Computed values

## tetragonal PrSCl [P4/nmm, no. 129]
PBEsol results
cell volume per atom: 21.6 Å3/atom

## tetragonal Co2Fe4SiGe [P-4m2, no. 115], (1,1) superlattice
WC results
cell volume per atom: 11.0 Å3/atom

## AlB2-type CaSi2 [P6/mmm]
PET-OMAD-S (machine-learned potential) results
cell volume per atom: 19.8 Å3/atom
experiment: CaSi2 (P-3m1): volume 22.25 Å³/atom (diffraction)

## tetragonal Cd2K2TlRbO4 [P4mm, no. 99], (1,1) superlattice
PBEsol results
cell volume per atom: 21.9 Å3/atom

## Pt4CuAuIn2 [P4/nmm], 2 + 2 superlattice
r2SCAN results
cell volume per atom: 16.2 Å3/atom

## orthorhombic Ga2Se3 [Imm2]
PBEsol results
cell volume per atom: 24.4 Å3/atom
experiment: Ga2Se3 (Cc): volume 24.56 Å³/atom (diffraction)

## trigonal Ba3SSe2 [P-3m1, no. 164]
r2SCAN results
cell volume per atom: 35.4 Å3/atom

## monoclinic GaLaTeSe [Pm, no. 6], (2,2) superlattice
PBEsol results
cell volume per atom: 26.2 Å3/atom